compound; space group; method; result; experimental value
W3As2O12; P21/c; HSE06; "theoretical smallest valence-to-conduction band separation at the same k-point 4.80 eV; bandgap calculated with spin–orbit coupling (SOC) 4.72 eV; mass per unit volume 5.86 g cm⁻³; E_hull (compound itself excluded from the hull) 126 meV per atom"; -
Ge3TeSe2; P3m1; HSE06+D3; "theoretical smallest valence-to-conduction band separation at the same k-point 0.93 eV; mass per unit volume 5.69 g cm⁻³; E_hull (compound itself excluded from the hull) 36 meV per atom"; -
CaBi2Se4; R-3m; HSE06+D3; "theoretical smallest valence-to-conduction band separation at the same k-point 1.14 eV; mass per unit volume 6.86 g cm⁻³; E_hull (compound itself excluded from the hull) 20 meV per atom"; -
CdK4As2; R-3m; HSE06+D3; "theoretical smallest valence-to-conduction band separation at the same k-point 1.48 eV; mass per unit volume 2.76 g cm⁻³; E_hull (compound itself excluded from the hull) 19 meV per atom"; -
In2Zn3CdAg2S8; P1; HSE06; theoretical smallest valence-to-conduction band separation at the same k-point 2.16 eV; -
ordered Mg0.8Hg0.2S; C2/m; r²SCAN+rVV10; theoretical smallest valence-to-conduction band separation at the same k-point 2.73 eV; -
In3AsP2; Cc; HSE06; "theoretical smallest valence-to-conduction band separation at the same k-point 1.02 eV; mass per unit volume 5.01 g cm⁻³; E_hull (compound itself excluded from the hull) 4 meV per atom"; -
spinel tin(IV) nitride; -; r²SCANh; "theoretical smallest valence-to-conduction band separation at the same k-point 1.69 eV; mass per unit volume 7.51 g cm⁻³"; band gap 1.6 eV (γ, spinel, direct, approximate), density 7.42 g/cm³ (γ, spinel)
magnesium tantalate (MgTa2O6); Pbcn; HSE06; "theoretical smallest valence-to-conduction band separation at the same k-point 5.94 eV; mass per unit volume 7.83 g cm⁻³; E_hull (compound itself excluded from the hull) -39 meV per atom"; MgTa2O6 (P42/mnm): band gap 4.28 eV (absorption edge in optical transmission)
Ga2Se2S; Imm2; HSE06; "theoretical smallest valence-to-conduction band separation at the same k-point 2.28 eV; bandgap calculated with spin–orbit coupling (SOC) 2.25 eV"; -
Cu2Ag2O3; I41/amd; r²SCAN; theoretical smallest valence-to-conduction band separation at the same k-point 0.88 eV; Cu2Ag2O3 (I41/amd): optical gap 2.2 eV (direct, RF magnetron sputtered film)
Ba2OTe; P4/nmm; HSE06; "theoretical smallest valence-to-conduction band separation at the same k-point 1.78 eV; bandgap calculated with spin–orbit coupling (SOC) 1.62 eV"; optical gap 3.0 eV (approximate value), optical gap 2.93 eV (for light polarised perpendicular to c, at an unstated temperature, by optical absorption, on a thin flake of a single crystal)
AuI2; P-1; HSE06; theoretical smallest valence-to-conduction band separation at the same k-point 0.73 eV; -
Hf2Ba3O7; I4/mmm; HSE06; theoretical smallest valence-to-conduction band separation at the same k-point 5.30 eV; -
RbGeIO6; P312; r²SCAN; theoretical smallest valence-to-conduction band separation at the same k-point 3.55 eV; -
BeCd4Te5; I-4; HSE06; "theoretical smallest valence-to-conduction band separation at the same k-point 1.92 eV; mass per unit volume 5.65 g cm⁻³; E_hull (compound itself excluded from the hull) 18 meV per atom"; -
CuBTeSe; Cc; HSE06; "theoretical smallest valence-to-conduction band separation at the same k-point 1.97 eV; bandgap calculated with spin–orbit coupling (SOC) 1.89 eV"; -
FeCa3Si2O8; Pmc21; r²SCAN+U; theoretical smallest valence-to-conduction band separation at the same k-point 3.09 eV; -
BaSnSi3O9; P-6c2; HSE06; "theoretical smallest valence-to-conduction band separation at the same k-point 6.02 eV; bandgap calculated with spin–orbit coupling (SOC) 5.80 eV"; -
ZrPbO4; P2/c; HSE06; theoretical smallest valence-to-conduction band separation at the same k-point 3.48 eV; -
titanium oxysulfate (TiO(SO4)); C2/c; HSE06; theoretical smallest valence-to-conduction band separation at the same k-point 4.33 eV; -
alpha-sodium disilicate; -; HSE06; "theoretical smallest valence-to-conduction band separation at the same k-point 6.40 eV; mass per unit volume 2.48 g cm⁻³; E_hull (compound itself excluded from the hull) -16 meV per atom"; density 2.47 g/cm³ (high-temperature form)
6H-perovskite MgBa3Sb2O9; -; r²SCANh; "theoretical smallest valence-to-conduction band separation at the same k-point 4.82 eV; bandgap calculated with spin–orbit coupling (SOC) 4.82 eV; mass per unit volume 6.41 g cm⁻³; E_hull (compound itself excluded from the hull) -66 meV per atom"; -
strontium dialuminate (SrAl4O7); C2/c; HSE06; "theoretical smallest valence-to-conduction band separation at the same k-point 5.54 eV; bandgap calculated with spin–orbit coupling (SOC) 5.54 eV; mass per unit volume 3.25 g cm⁻³; E_hull (compound itself excluded from the hull) 1 meV per atom"; "SrAl4O7 (C2/c): optical gap 5.11 eV (powder, doped with 15% Dy3+, combustion synthesis, UV absorption); SrAl4O7 (β, orthorhombic, Cmme): density 4.84 g/cm³ (single crystal, X-ray density, phase prepared at high pressure)"